Computed values

ReO3-type WO3, ε_[001] = -4.5%, uniaxial by DFT (PBE) (remark: doubtful) => electron effective mass 0.24 electron masses; vs experiment: unstrained WO3 (P21/c): electron mass 0.9 m_e (298 K, approximate value)
SnPBr (space group P3m1) by rVV10 (remark: doubtful) => electron effective mass 0.33 electron masses
AuGaBr4, two-dimensional crystal by DFT (PBE) (remark: doubtful) => electron effective mass 0.67 electron masses
Sc4Al3N7 (space group Immm), +2.4% (001) biaxial strain by DFT (PBE) => electron effective mass 0.42 electron masses
cotunnite-type CaH2 (space group Pnma) by DFT (PBEsol) => electron effective mass 0.70 electron masses
Mg2Zn3Se5 (space group R3m) by AM05 => electron effective mass 0.12 electron masses
Li4LaNbN4 (space group P2/m) by DFT (PBEsol) => electron effective mass 0.51 electron masses
BaCl2 (space group Pnma) by DFT (PBEsol) => electron effective mass 0.70 electron masses
Hf3Si3N8 (space group Pm) by DFT (PBEsol) => electron effective mass 0.65 electron masses
Ga2Al2SnO8 (space group C2/m), +2% biaxial (001) strain at constant perpendicular cell length by vdW-DF2 => electron effective mass 0.31 electron masses
BaCaTi2O6 (space group P4/mmm) by rVV10 => electron effective mass 0.60 electron masses
Al5P2As3 (space group R3m) by optB88-vdW => electron effective mass 0.34 electron masses
ScInSe3 (space group Cm) by DFT (PBEsol) => electron effective mass 0.16 electron masses
InGa3TeSe3 (space group P3m1), strained +2.4% in shear between [1-100] and [11-20] by PBE+D3(BJ) (remark: doubtful: the gap is so narrow that the bands may be inverted) => electron effective mass 0.07 electron masses
LiCH3O3 (space group Pna2_1) by PBE+D3(BJ) => electron effective mass 3.18 electron masses
Ga2O3 (space group P3121) by DFT (PBEsol) => electron effective mass 0.29 electron masses; vs experiment: Ga2O3 (beta, monoclinic, C2/m): electron mass 0.28 m_e